Simulation summary

NH4OF5 (space group Fmm2) by rev-vdW-DF2 -> V/N 12.2 Å3/atom
SrZn₂Ge₂ (space group I4/mmm, No. 139) by r2SCAN -> V/N 20.5 Å3/atom
BeP2O6 (space group C2) by r²SCAN+rVV10 -> V/N 13.9 Å3/atom; vs measured: BeP2O6 (P21/c): volume 11.51 Å³/atom (diffraction)
cation-ordered rock-salt lithium orthoniobate by r²SCAN+rVV10 -> V/N 9.2 Å3/atom; vs measured: volume 9.30 Å³/atom (295 K, diffraction)
CH₃NH₃SnI₃ (space group R3m, No. 160) by r²SCAN+rVV10 -> V/N 20.1 Å3/atom
SrLuPd (space group P6̄2m, No. 189) by r2SCAN -> V/N 27.5 Å3/atom
RhIrPt (space group Pnma, No. 62) by r2SCAN -> V/N 14.4 Å3/atom
Li₂SiAs₂ (space group P4̄m2, No. 115) by r2SCAN -> V/N 18.4 Å3/atom